Simulation summary

Measurements on unstrained Fe3Ge (P63/mmc) find a volume of 12.21 Å³/atom (diffraction).
Q: What does r²SCAN give for Fe3Ge (space group Pm-3m) (+1.6% biaxial strain in the (001) plane)?
A: The volume is 12.4 A^3/atom.

Task: estimate the HSE result for Sr$_{5}$MgS$_{6}$ (space group C2/m, monoclinic) (uniaxial strain ε = +1.2% along [010]).
Answer: volume 26.0 A^3/atom

Q: What does HSE give for PtCd$_{2}$ (space group Fm-3m, cubic)?
A: The volume is 21.9 A^3/atom.

Q: What does GGA-PBEsol give for YZrAs$_{2}$ (space group C2/m, monoclinic)?
A: The volume is 21.5 A^3/atom.

Q: What does rev-vdW-DF2 give for HfIr2Cu (space group P4/mmm)?
A: The volume is 15.0 A^3/atom.

Q: What does LDA give for Ca$_{3}$Ag$_{2}$Si (space group P4/mmm, tetragonal)?
A: The volume is 22.2 A^3/atom.

Task: estimate the GGA-PBEsol result for Zr6PtCu (space group Pm-3).
Answer: volume 19.5 A^3/atom

Q: What does PBEsol+D3 give for SnSTe (space group I2$_{1}$2$_{1}$2$_{1}$, orthorhombic) (uniaxial strain ε = -1% along [100]) (remark: doubtful: it relaxed to a cell whose proportions differ from the given one's by over 8%)?
A: The volume is 30.8 A^3/atom.

Q: What does PET-OMat-S (machine-learned potential) give for Ag$_{2}$PbS$_{2}$Te (space group Imm2, orthorhombic)?
A: The volume is 28.8 A^3/atom.

Q: What does r²SCAN give for SrCu$_{2}$Al (space group P6$_{3}$/mmc, hexagonal)?
A: The volume is 21.2 A^3/atom.

Task: estimate the HSE result for TiAsSe (space group C2/m, monoclinic).
Answer: volume 17.6 A^3/atom

Q: What does HSE12s give for Pd$_{2}$PtAl$_{3}$ (space group P4/mmm, tetragonal)?
A: The volume is 14.2 A^3/atom.